When Al4PSb3 (P3m1) is calculated with HSE06, the calculated lowest direct bandgap is 0.794 eV.

We ran r2SCAN+rVV10 on Ag2 Cl6 Ge1 Pb1 (R3) and found that its calculated lowest direct bandgap is 3.323 eV.

We ran HSE06@PBE on barium diselenide (BaSe2) (I4/mmm) and found that its calculated lowest direct bandgap is 1.963 eV.

When Hf3Zr2S6Se4 (P3m1) (at 0.5 GPa) is calculated with r2SCAN+rVV10, the calculated lowest direct bandgap is 1.003 eV.

When Cs1 Ir1 Te2 (R-3m) (+2.25% uniaxial strain along [0001]) is calculated with HSE06, the calculated lowest direct bandgap is 1.655 eV.

When ordered In0.25Ga0.75N (P3m1) is calculated with HSE12, the calculated lowest direct bandgap is 2.252 eV. In experiments on In0.25Ga0.75N (alloy, P63mc), the band gap is 2.55 eV (film, 105 nm, 295 K, optical transmission).

We ran HSE06 on Al1 K1 Se2 (I4/mcm) and found that its calculated lowest direct bandgap is 4.048 eV.

When ordered Mg0.5Cd1.5GeO4 (R-3m) is calculated with HSE06, the calculated lowest direct bandgap is 2.739 eV.